{"compound": "ScBiAlGaO6", "space_group": "R3", "method": "PBEsol", "directionally averaged hole effective mass (harmonic mean) [m₀]": 1.610, "Hill shear modulus [GPa]": 77.96, "polycrystalline Young's modulus (Hill) [GPa]": 201.3, "C11 [GPa]": 314.7, "C12 [GPa]": 152.0, "C13 [GPa]": 85.31}
{"compound": "BaPbSSe", "space_group": "#160", "method": "PBEsol", "directionally averaged hole effective mass (harmonic mean) [m₀]": 0.428}
{"compound": "BiI2S2Sb", "space_group": "#31", "method": "GLLB-SC", "directionally averaged hole effective mass (harmonic mean) [m₀]": 0.623}
{"compound": "ClHSr", "space_group": "#129", "method": "PBE", "remark": "doubtful", "directionally averaged hole effective mass (harmonic mean) [m₀]": 7.136}
{"compound": "molybdite (MoO3)", "system": "two-dimensional crystal, 2 layers", "method": "PBEsol", "directionally averaged hole effective mass (harmonic mean) [m₀]": 1.162}
{"compound": "ClNa3O", "space_group": "#221", "method": "PBEsol", "directionally averaged hole effective mass (harmonic mean) [m₀]": 1.611}
{"compound": "Ga2S4Zn", "space_group": "#166", "system": "two-dimensional crystal, 2 layers", "method": "r2SCAN+D3(BJ)", "directionally averaged hole effective mass (harmonic mean) [m₀]": 0.602}
{"compound": "MgZnSc2Al2O8", "space_group": "Imm2", "method": "PBEsol", "remark": "doubtful", "directionally averaged hole effective mass (harmonic mean) [m₀]": 1.053}
{"compound": "YScAl2O6", "space_group": "Imm2", "method": "r²SCAN", "directionally averaged hole effective mass (harmonic mean) [m₀]": 1.170}
{"compound": "AsCa4SbSe", "space_group": "#156", "method": "PBEsol", "remark": "doubtful", "directionally averaged hole effective mass (harmonic mean) [m₀]": 4.211}
{"compound": "ordered WS1.5Se0.5", "space_group": "#10", "system": "two-dimensional crystal, 2 layers", "method": "GLLB-SC", "directionally averaged hole effective mass (harmonic mean) [m₀]": 1.092}
{"compound": "InLa2O6Sc", "space_group": "#14", "method": "LDA", "directionally averaged hole effective mass (harmonic mean) [m₀]": 1.145}
{"compound": "BaO9Sr2Ti3", "space_group": "#164", "method": "PBE", "remark": "doubtful", "directionally averaged hole effective mass (harmonic mean) [m₀]": 1.188}
{"compound": "ordered Si0.5Ge0.5C2N4", "space_group": "#215", "method": "r²SCAN", "remark": "doubtful", "directionally averaged hole effective mass (harmonic mean) [m₀]": 1.051}
{"compound": "ordered Cs0.5Rb0.5O3Cl", "space_group": "#160", "method": "LDA", "directionally averaged hole effective mass (harmonic mean) [m₀]": 4.139}
{"compound": "1T-HfS2", "space_group": "#164", "system": "two-dimensional crystal, 1 layer", "method": "optB88-vdW", "directionally averaged hole effective mass (harmonic mean) [m₀]": 0.265}
{"compound": "Mg2Zn2SnGe3O12", "space_group": "R3", "method": "PBE", "remark": "doubtful", "directionally averaged hole effective mass (harmonic mean) [m₀]": 2.475}
{"compound": "Li3PS2Se2", "space_group": "Fmm2", "method": "PBE", "directionally averaged hole effective mass (harmonic mean) [m₀]": 1.199, "Hill shear modulus [GPa]": 11.77, "polycrystalline Young's modulus (Hill) [GPa]": 31.29}
{"compound": "ZrTi3S4O4", "space_group": "Cm", "method": "PBEsol", "remark": "doubtful", "directionally averaged hole effective mass (harmonic mean) [m₀]": 2.314}
{"compound": "ordered Sc0.6Al0.4N", "space_group": "#12", "method": "r²SCAN", "directionally averaged hole effective mass (harmonic mean) [m₀]": 0.435}
{"compound": "ordered Cd0.25Hg0.25Mg0.25Zn0.25Se", "space_group": "#39", "method": "r²SCAN", "directionally averaged hole effective mass (harmonic mean) [m₀]": 0.268}
{"compound": "AlCd3GaO8Sn", "space_group": "#8", "method": "PBE", "remark": "doubtful", "directionally averaged hole effective mass (harmonic mean) [m₀]": 2.550}
{"compound": "ordered Sb2Te2.5S0.5", "system": "two-dimensional crystal", "method": "PBE", "remark": "doubtful", "directionally averaged hole effective mass (harmonic mean) [m₀]": 0.594}
{"compound": "ordered Al0.5In0.5P0.25As0.5Sb0.25", "space_group": "#25", "method": "PBE", "remark": "doubtful", "directionally averaged hole effective mass (harmonic mean) [m₀]": 0.350}
{"compound": "CdPb3SSeTe2", "space_group": "#1", "method": "PBEsol", "directionally averaged hole effective mass (harmonic mean) [m₀]": 0.238, "Pb3CdSe2Te2–Pb3CdS2Te2 mixing energy (R-3m endmembers as reference) [meV/atom]": 1.827}
{"compound": "ordered Mg0.5Cd0.5S0.5Te0.375Se0.125", "space_group": "#44", "method": "r2SCAN+rVV10", "directionally averaged hole effective mass (harmonic mean) [m₀]": 0.405}
{"compound": "AsGeMgP", "space_group": "#24", "method": "PBE", "directionally averaged hole effective mass (harmonic mean) [m₀]": 0.201, "MgGeP2–MgGeAs2 mixing energy (I-42d endmembers as reference) [meV/atom]": 4.895}
{"compound": "2H-S2W", "space_group": "#194", "method": "rev-vdW-DF2", "directionally averaged hole effective mass (harmonic mean) [m₀]": 0.686, "experiment": "S2W (single-layer 2H, P63/mmc): hole mass 0.45 m_e (monolayer, doped, 85 K, ARPES)"}
{"compound": "ordered In0.5Ga0.5Se", "space_group": "#164", "method": "LDA", "remark": "doubtful: the gap is so narrow that the bands may be inverted", "directionally averaged hole effective mass (harmonic mean) [m₀]": 0.075}
{"compound": "Cs2CdCl2F2", "space_group": "I4/mmm", "method": "PBE+D3(BJ)", "directionally averaged hole effective mass (harmonic mean) [m₀]": 0.831, "Hill shear modulus [GPa]": 9.18, "polycrystalline Young's modulus (Hill) [GPa]": 24.75, "C11 [GPa]": 46.45, "C12 [GPa]": 5.92, "C13 [GPa]": 21.29}
{"compound": "AlCl3", "space_group": "#12", "system": "two-dimensional crystal, 1 layer", "method": "vdW-DF-cx", "remark": "doubtful", "directionally averaged hole effective mass (harmonic mean) [m₀]": 1.998}
{"compound": "Pb6S5Se", "space_group": "#10", "method": "PBEsol", "remark": "doubtful", "directionally averaged hole effective mass (harmonic mean) [m₀]": 0.125}